According to PBEsol, lanthanum ferrite (Imma) has a shear modulus (Hill average) of 64.09 GPa, a Young's modulus (Hill average) of 171.1 GPa, a largest spin moment on one atom of 3.599 μB, a Poisson's ratio (Hill average) of 0.335 and a longitudinal speed of sound in a polycrystal of 6.152 km/s. Measurements on LaFeO3 (Pnma) find a Young's modulus of 213 GPa (ceramic). Measurements on LaFeO3 (orthorhombic perovskite, Pnma) find an ordered moment of 4.6 μB (for Fe).
According to PBEsol, Hg2SiS4 (I-42m) has a shear modulus (Hill average) of 14.83 GPa, a Young's modulus (Hill average) of 39.01 GPa, an elastic constant C11 of 46.06 GPa, an elastic constant C12 of 24.35 GPa and an elastic constant C13 of 32.13 GPa.
At the PBEsol level, cubic rubidium manganese trichloride shows a shear modulus (Hill average) of 19.49 GPa, a Young's modulus (Hill average) of 49.86 GPa, a largest spin moment on one atom of 4.284 μB, a Poisson's ratio (Hill average) of 0.279, a longitudinal speed of sound in a polycrystal of 4.341 km/s and a transverse speed of sound in a polycrystal of 2.404 km/s. Experimentally, RbMnCl3 (phase not stated) has an ordered moment of 3.9 μB (for Mn, 4.2 K, from (100)+(003)+(101) magnetic lines, neutron diffraction).
According to PET-OMat-S (machine-learned potential), NbWCr4 (Pmma) has a shear modulus (Hill average) of 57.70 GPa, a Young's modulus (Hill average) of 159.7 GPa, a Poisson's ratio (Hill average) of 0.384, a longitudinal speed of sound in a polycrystal of 5.553 km/s, a transverse speed of sound in a polycrystal of 2.413 km/s and an elastic Debye temperature of 340.5 K.
At the MACE-MPA-0 (machine-learned potential) level, BaYRe4P4 (P4/mmm) (at 3 GPa) shows a shear modulus (Hill average) of 43.51 GPa, a Young's modulus (Hill average) of 115.9 GPa, an elastic constant C11 of 187.7 GPa, an elastic constant C12 of 81.62 GPa, an elastic constant C13 of 94.61 GPa and an elastic constant C33 of 128.7 GPa.
According to PET-OMat-S (machine-learned potential), Hf6MnAs2 (P-62m) has a shear modulus (Hill average) of 59.01 GPa, a Young's modulus (Hill average) of 153.6 GPa, an elastic constant C11 of 201.8 GPa, an elastic constant C12 of 97.46 GPa, an elastic constant C13 of 97.68 GPa and an elastic constant C33 of 173.1 GPa.
At the SevenNet-l3i5 (machine-learned potential) level, CrPt2Ag (P4/mmm) shows a shear modulus (Hill average) of 49.38 GPa, a Young's modulus (Hill average) of 135.2 GPa, a Poisson's ratio (Hill average) of 0.369, a longitudinal speed of sound in a polycrystal of 4.032 km/s, a transverse speed of sound in a polycrystal of 1.837 km/s and an elastic Debye temperature of 246.7 K.
According to r²SCAN+D3(BJ), carbon disulfide (P42/mnm) has a shear modulus (Hill average) of 2.10 GPa, a Young's modulus (Hill average) of 5.61 GPa, an elastic constant C11 of 6.42 GPa, an elastic constant C12 of 5.33 GPa and an elastic constant C13 of 5.03 GPa.
According to SG4, In5Ga2As7 (R3m) has a shear modulus (Hill average) of 27.32 GPa, a Young's modulus (Hill average) of 70.98 GPa, an elastic constant C11 of 99.19 GPa, an elastic constant C12 of 40.46 GPa, an elastic constant C13 of 34.91 GPa and an elastic constant C33 of 111.1 GPa.
At the rev-vdW-DF2 level, molybdenum dioxide (R3m) shows a shear modulus (Hill average) of 56.10 GPa, a Young's modulus (Hill average) of 142.4 GPa, an elastic constant C11 of 480.0 GPa, an elastic constant C12 of 172.1 GPa and an elastic constant C13 of 12.03 GPa.
According to r²SCAN, BaCaPBr (R-3m) has a shear modulus (Hill average) of 11.89 GPa, a Young's modulus (Hill average) of 30.53 GPa, an elastic constant C11 of 52.46 GPa, an elastic constant C12 of 28.84 GPa and an elastic constant C13 of 19.82 GPa.
At the MACE-MPA-0 (machine-learned potential) level, CdAl2SiO6 (R3) shows a shear modulus (Hill average) of 88.32 GPa, a Young's modulus (Hill average) of 229.6 GPa, an elastic constant C11 of 342.5 GPa, an elastic constant C12 of 165.0 GPa, an elastic constant C13 of 85.76 GPa and an elastic constant C33 of 367.1 GPa.
At the MACE-MPA-0 (machine-learned potential) level, Mn14FeCo (P4/mmm) shows a shear modulus (Hill average) of 71.18 GPa, a Young's modulus (Hill average) of 183.2 GPa, an elastic constant C11 of 273.3 GPa, an elastic constant C12 of 30.72 GPa, an elastic constant C13 of 120.2 GPa and an elastic constant C33 of 200.0 GPa.
According to PET-OMat-S (machine-learned potential), NbSiC2 (R3m) has a shear modulus (Hill average) of 78.37 GPa, a Young's modulus (Hill average) of 205.9 GPa, an elastic constant C11 of 324.9 GPa, an elastic constant C12 of 107.8 GPa, an elastic constant C13 of 103.6 GPa and an elastic constant C33 of 383.0 GPa.
According to MACE-MPA-0 (machine-learned potential), zinc-blende manganese telluride (remark: not the ground state) has a shear modulus (Hill average) of 11.73 GPa, a Young's modulus (Hill average) of 31.87 GPa, an elastic constant C11 of 47.02 GPa, an elastic constant C12 of 32.64 GPa, an elastic constant C44 of 16.29 GPa and a Poisson's ratio (Hill average) of 0.358. Experiment gives MnTe (F-43m) a Young's modulus of 34 GPa (film, nanoindentation on the), a C11 of 50 GPa (film, Brillouin light scattering), a C12 of 31 GPa (film, Brillouin light scattering) and a C44 of 14.7 GPa (film, Brillouin light scattering).
At the PET-OMAD-S+D3(BJ) (machine-learned potential) level, tetragonal H4NI shows a shear modulus (Hill average) of 8.83 GPa, a Young's modulus (Hill average) of 20.80 GPa, an elastic constant C11 of 24.65 GPa, an elastic constant C12 of 2.91 GPa, an elastic constant C13 of 6.45 GPa and an elastic constant C33 of 16.50 GPa.